## VO2 (Fm-3m, no. 225), at the lattice parameters of CrO2
PET-OMat-S (machine-learned potential) results
lowest optical phonon at the zone centre (negative if imaginary): 363.7 cm⁻¹

## B2 AlRh (Pm-3m, no. 221)
MS-PBEl results
formation energy: -1.19 eV per atom
measured: formation enthalpy = -212.7 kJ/mol (powder, direct synthesis calorimetry)